DFT (PBEsol) gives rutile germanium(IV) oxide ((001) biaxial strain, ε = -0.5%) a theoretical E_gap of 1.66 eV. Measurements on unstrained GeO2 (rutile, P42/mnm) find a band gap of 4.68 eV (10 K, optical absorption).
DFT (PBEsol) predicts that diberyllium carbide (Fm-3m, no. 225) (+1.6% [111] uniaxial strain) has a theoretical lowest direct bandgap of 3.801 eV.
DFT (LDA) gives AlCTiW (P6₃mc, no. 186) (same cell size and shape as TiWRuC) an average DOS within approximately ±0.2 eV of the Fermi level of 0.399 states/eV per atom.
DFT (PBEsol) predicts that B2 CoAl (Pm-3m) (+0.8% biaxial strain in the (001) plane) has an electron-phonon resistivity at 300 K of 4.0 μΩ·cm. In the lab, unstrained CoAl (Pm-3m) shows a resistivity of 16.6 μΩ cm.
DFT (r2SCAN) gives face-centered tetragonal indium metal a theoretical density of 7.250 g/cm3, an average distance from each atom to its closest neighbor of 3.281 Å and an average nearest-neighbor distance around In (CN = 12) of 3.349 Å. Experiment gives it a density of 7.29 g/cm³ (tetragonal, calculated from X-ray cell).
DFT (r2SCAN) gives As₂BGa (R3m, no. 160) (+3% [0001] uniaxial strain) an energy relative to the unstrained structure of 10.70 meV atom⁻¹ and a uniaxial tensile stress (negative in compression) of 6.223 GPa.
PET-OMAD-S (machine-learned potential) gives BeSe₂Zn (R3m, no. 160) ((0001) biaxial strain, ε = +1%) an energy relative to the unstrained structure of 1.755 meV atom⁻¹ and an average in-plane stress (σxx + σyy)/2 (tensile > 0) of 1.417 GPa.
DFT (PBEsol) predicts that Al₄As₃P (R3m, no. 160) has a C13 of 40.09 GPa, a C33 of 146.9 GPa, a C44 of 36.00 GPa, a Poisson's ratio (Hill) of 0.271, a Vickers hardness HV from an empirical formula of 6.170 GPa and a longitudinal sound speed in the polycrystalline material of 6.198 km/s.
PET-MAD-S 1.6 (machine-learned potential) gives HfIr3 (Pm-3m) a lowest ω_opt(Γ) (< 0 if imaginary) of 114.6 cm^-1.
DFT (PBEsol) gives ZnAl2O4 spinel (Fd-3m) a lowest ω_opt(Γ) (< 0 if imaginary) of 187.9 cm^-1, a lattice thermal conductivity (κxx + κyy + κzz)/3 at 300 K of 27.95 W/(m·K) and an isotopically pure lattice thermal conductivity κ_pure at 300 K, averaged over x, y and z of 28.71 W/(m·K). Measurements on it find a thermal conductivity of 27.3 W/(m K) (ceramic, 97.0% dense, xenon flash).
DFT (PBEsol) predicts that AgIr₂Rh (P3m1, no. 156) has a formation enthalpy of 0.15 eV per atom.
PET-OMAD-S (machine-learned potential) gives B2 rhodium aluminide (Pm-3m, no. 221) (under 3 GPa pressure) an atomic volume of 12.9 Å3/atom.